DFT results

[r2SCAN meta-GGA] Ca₃Mg₄La [P4/mmm]: cell parameter a = 3.921 Å, c lattice constant = 16.39 Å, theoretical density = 2.348 g/cm³, average nearest-neighbor distance = 3.436 Å, smallest interatomic separation = 3.430 Å
[r2SCAN+rVV10] tetragonal antiperovskite Cr₃NAs, (100)-oriented surface, thickness t = 5.3 Å (remark: doubtful: the cells may be in different spin or electronic states, so their differences needn't come from the stated change): work function = 3.57 eV
[GGA-PBEsol] AgCu₂ [P3̄m1], gold dopant on a silver site, site fraction 1/9: average DOS within approximately ±0.4 eV of the Fermi level = 0.293 states/eV per atom
[vdW-DF2] CoNi₃ [P4/mmm], (110)-oriented surface, thickness t = 6.9 Å: net spin moment = 0.92 μ_B/atom
[DD-PBE0] Zn₆S₃Se₂Te [Cm], antimony dopant on a sulfur site (site 2 of 3), site fraction 1/9 (remark: doubtful: the moment doesn't fit the electron count, so bands are partly filled on this k-mesh): calculated largest energy gap near the Fermi level = 1.231 eV, calculated gap between the highest occupied and lowest unoccupied levels = 0.000 eV, total spin moment per cell = 0.750 Bohr magnetons, maximum spin magnetic moment on a single atom = 0.198 Bohr magnetons
[BEEF-vdW] CaMg₃Al₈ [P3m1], germanium dopant on an aluminum site (site 4 of 4), site fraction 1/24: average DOS within approximately ±0.4 eV of the Fermi level = 0.427 states/eV per atom
[vdW-DF2] Nb₁₃W₃ [Amm2], neutral niobium vacancy (site 7 of 7), Nb-rich limit, 32-atom supercell (remark: doubtful: it includes the strain energy of another functional's geometry): formation enthalpy = 1.79 eV
[SevenNet-l3i5 (machine-learned potential)] RbLiGeF6 [P312], (11-20) surface, 10.4 Å film: γ_surf = 0.58 J/m2
[DFT-LDA] Hf₂Ti₂CrN₄ [Cm]: average DOS within approximately ±0.4 eV of the Fermi level = 0.427 states/eV per atom, DOS spin polarization near E_F = -13.08 %, maximum spin magnetic moment on a single atom = 0.688 Bohr magnetons
[GGA-PBEsol] Ga4AlPSb4 [Cm]: average DOS within approximately ±0.4 eV of the Fermi level = 0.053 states/eV per atom
[HSE06@PBE] rutile GeO₂ [P4₂/mnm], (100)-oriented surface, thickness t = 8.9 Å: calculated direct gap E_g,dir = 4.037 eV; vs experiment: bulk GeO2 (rutile, P42/mnm): band gap 4.68 eV (10 K, optical absorption)
[GGA-PBEsol] Cd₅ZnTe₆ [P31m], (101̄0)-oriented surface, thickness t = 13.6 Å: ionization potential = 5.27 eV